Simulation summary

Crystal & Space group & System & Theory & Remark & Result & observed \\
\hline
MoZrSiGe & Pmmm & P = 3 GPa & DFT (PBEsol) & - & DOS near E$_F$ (about ±0.2 eV) 0.544 states/eV per atom; average v$_F$ 5.549 10⁵ m/s & - \\
Zn$_2$SeTe & R3m & - & LAK & - & electron band mass 0.14 m0 & - \\
HfSeTe & P63mc & - & DFT-LDA & - & DOS near E$_F$ (about ±0.2 eV) 0.305 states/eV per atom & - \\
WLa$_2$O$_6$ & I-42m & (001) in-plane biaxial strain of +2%, no out-of-plane cell relaxation & DFT (PBEsol) & - & ⟨d$_{NN}$⟩ 2.082 angstrom; d$_{min}$(W–first shell) 1.793 angstrom; d$_{max}$ from W to its first coordination shell 1.793 angstrom & - \\
MoV3O8 & C2/m & - & vdW-DF-C09 & doubtful: it includes the strain energy of another functional's geometry & E$_{form}$ -2.63 eV per atom & - \\
NbTiCN & P4/mmm & - & MACE-MPA-0 (machine-learned potential) & - & bulk modulus 303 GPa & - \\
V$_4$HfC$_3$ & P6$_3$/mmc & +1% uniaxial deformation along [0001] & r2SCAN meta-GGA & - & cell length a 2.936 angstrom; lattice parameter c 24.09 angstrom; theoretical density 7.723 g/cc; ⟨d$_{NN}$⟩ 2.152 angstrom; d$_{min}$(C–first shell) 2.002 angstrom; d$_{max}$ from C to its first coordination shell 2.097 angstrom & - \\
Ge$_3$Si$_5$ & Cm & +3% uniaxial deformation along [100] & GFN1-xTB (tight binding) & - & strain energy 7.384 meV per atom; tension-positive uniaxial stress 3.435 GPa & - \\
ZnMg$_4$O$_5$ & Immm & - & DFT (PBE) & - & calculated minimum direct band gap 3.884 eV & - \\
Pt2Sn3 & P63/mmc & - & DFT (PBE) & - & E$_{form}$ -0.50 eV per atom & - \\
NiCdCl$_4$ & I-4 & - & DFT (PBE) & - & magnetization M 0.33 Bohr magnetons per atom & - \\
AlGa$_6$As$_6$Sb & Cm & P = 1 GPa & GFN1-xTB (tight binding) & - & mean atomic volume 23.9 A^3/atom & - \\
HgCd$_3$S$_4$ & P3m1 & - & Stillinger-Weber (force field) & without LO-TO splitting & highest Γ-point phonon frequency 379 cm⁻¹ & - \\
TiHfSrBaO$_6$ & P4/nmm & - & DFT (PBE) & - & mean atomic volume 13.6 A^3/atom & - \\
MoHfN$_2$ & P-3m1 & - & WC & - & DOS near E$_F$ (about ±0.2 eV) 0.315 states/eV per atom & - \\
MoZrN$_2$ & P-3m1 & - & SevenNet-l3i5 (machine-learned potential) & - & E$_{form}$ -0.81 eV per atom & - \\
NiPt$_2$PdSi$_4$ & Pm & - & DFT-LDA & - & DOS near E$_F$ (about ±0.2 eV) 0.266 states/eV per atom & - \\
MgSiAs$_2$O$_8$ & Amm2 & -2% uniaxial deformation along [010] & r2SCAN meta-GGA & doubtful & harmonic mean of the directional hole effective masses 3.306 m0 & - \\
Ta2S5 & Cmmm & at 3 GPa & DFT (PBEsol) & - & mean atomic volume 23.0 A^3/atom & - \\
Al$_3$YN$_4$ & Cmmm & - & PBE0@PBE & - & calculated minimum direct band gap 3.663 eV & - \\
NiFeMn & P3m1 & - & SevenNet-0 (machine-learned potential) & - & mean atomic volume 10.6 A^3/atom & - \\
SnTiBa$_2$O$_6$ & Amm2 & +2.4% uniaxial deformation along [001] & PBEsol+U & - & mean atomic volume 13.8 A^3/atom & - \\
In$_2$PdLi & Fm-3m & - & DFT (PBEsol) & - & bulk modulus 82 GPa & - \\
wurtzite GaP & P63mc & -0.8% biaxial strain in the (10-10) plane & DFT (PBEsol) & - & mean atomic volume 20.4 A^3/atom & unstrained GaP (F-43m): volume 20.24 Å³/atom (diffraction) \\